First-principles data

Crystal  Space group  System  Functional  Minimum direct band gap from G0W0 on top of PBE [eV]  Smallest direct quasiparticle gap minus fundamental quasiparticle gap from one-shot GW on PBE [eV]  experiment
cubic Rb2SBr6  Fm-3m  start: PBE  G0W0 from PBE  2.86  0.31  -
demicheleite-(Br) (BiSBr)  Pnma  start: PBE  G0W0 from PBE  2.81  0.16  BiSBr (Pnma): smallest direct gap = 1.97 eV (nanostructure, diffuse reflectance)